When aluminum tantalate (space group Cmmm, no. 65) is calculated with GGA-PBEsol, the volume per atom is 10.4 Å³ per atom. In the lab, AlTaO4 (C2/m) shows a volume of 11.73 Å³/atom (diffraction). When Sc2AlN3 (space group P-3m1) is calculated with AM05, the volume per atom is 10.2 Å³ per atom. When ordered Hf0.25Zr0.75O2 (space group I-42m, no. 121) is calculated with SevenNet-0 (machine-learned potential), the volume per atom is 11.6 Å³ per atom. We ran PET-OMAD-S (machine-learned potential) on Al6P2AsSb3 (space group Pmm2) and found that its volume per atom is 24.9 Å³ per atom. When ordered ZnSi0.5Ge0.5N2 (space group Pc, no. 7) (+2% biaxial strain in the (001) plane) is calculated with GGA-PBEsol, the volume per atom is 11.1 Å³ per atom. We ran GFN1-xTB (tight binding) on W3TaS8 (space group Cm, no. 8) (-2% biaxial strain in the (100) plane) and found that its volume per atom is 16.1 Å³ per atom. We ran GGA-PBEsol on ordered Hf0.75Zr0.25O2 (space group P4/mmm, no. 123) and found that its volume per atom is 10.6 Å³ per atom. We ran GGA-PBE on Ta3Se4 (space group C2/m, no. 12) and found that its volume per atom is 19.9 Å³ per atom. We ran LDA on Sn2SeCTe5 (space group P3m1, no. 156) (at 2 GPa) and found that its volume per atom is 25.6 Å³ per atom. We ran GGA-PBE on alpha-tin (space group Fd-3m, no. 227) and found that its volume per atom is 36.8 Å³ per atom. Measurements on it find a volume of 34.19 Å³/atom (diffraction). When In2Al3As5 (space group R3m) is calculated with r2SCAN+D3(BJ), the volume per atom is 24.7 Å³ per atom. We ran PET-MAD-S 1.6 (machine-learned potential) on 10H-silicon carbide (space group P3m1, no. 156) (+3.6% uniaxial strain along [1-100]) and found that its volume per atom is 10.6 Å³ per atom. As measured, unstrained SiC (P3m1) has a volume of 10.34 Å³/atom (diffraction).